First-principles data

compound	symmetry	case	theory	remark	calculated Eg [eV]	expt.
CsInHgSe2	Cmme, no. 67	-	DFT (r2SCAN)	doubtful: the gap is so narrow that the bands may be crossed or inverted	0.02	-
NaAs3O4I2	Amm2, no. 38	at 4 GPa	DFT (r2SCAN)	-	0.71	-
Pb5MgSeTe5	P3m1, no. 156	-	TPSSh	-	0.98	-
C12H8AgN5Te3	C2, no. 5	-	DFT (r2SCAN)	-	0.45	-
pyrite-type GeN2	Pa-3	+1% biaxial strain in the (001) plane, other dimensions held	DFT (PBEsol)	-	2.15	-
Co2Pt2Cu3	C2/m, no. 12	-	HSE03	-	0.00	-
LuCuP2Se6	P-31c, no. 163	-	B3LYP	-	2.36	-
MnBeSe2	I-42d, no. 122	-	CAM-B3LYP	not the ground state	4.86	-
NiCuAl4	P3m1, no. 156	-	hybrid DFT (HSE06)	-	0.00	-
CaCu	Pm-3m, no. 221	-	hybrid DFT (HSE06)	-	0.00	-
ordered Sc0.25Al0.75N	P-43m, no. 215	-	mTASK	-	4.70	-
NiAu	R-3m	on the lattice of PtAu	DFT (PBEsol)	-	0.00	-
InB4NP4	R3m, no. 160	-	DFT (r2SCAN)	-	0.00	-
Zr2Nb3Te4	Cm, no. 8	-	hybrid DFT (HSE06)	-	0.00	-
Ba2Cu2BiSb	P-4m2	-	HISS+SOC	-	0.00	-
C4H6N4O3Se2	P-1, no. 2	at 2 GPa	r²SCAN+rVV10	-	3.14	-
ordered CsHgBrI1.5Cl0.5	Pm, no. 6	-	hybrid DFT (HSE06)	doubtful: it relaxed to a cell whose proportions differ from the given one's by over 8%	3.38	-
CrVO4 (chromium vanadate)	C2/m, no. 12	on the lattice of NiVO4	DFT (r2SCAN)	-	0.71	CrVO4 (Cmcm): optical gap 2.62 eV (from a Tauc plot for direct transitions, at room temperature, by optical absorption, on a pressed polycrystalline pellet)
Ta2ZrS2Se4	P3m1, no. 156	-	DFT-LDA	-	0.00	-
N	Immm	-	DD-RSH-CAM	-	14.90	N2 (Pa-3): optical gap 8.5 eV (film, 6 K, VUV absorption)
Ca4Bi3SbO14	C2/m, no. 12	-	hybrid DFT (HSE06)	-	1.84	-
ScGe2BiTe5	P3m1, no. 156	-2% biaxial strain in the (0001) plane	rev-vdW-DF2	-	0.47	-
Na2SiSe3	Cmc21, no. 36	+1% biaxial strain in the (001) plane	DFT-LDA	-	1.95	-
ordered BeSe0.5S0.5	P-4m2, no. 115	-	hybrid DFT (HSE06)	-	3.44	-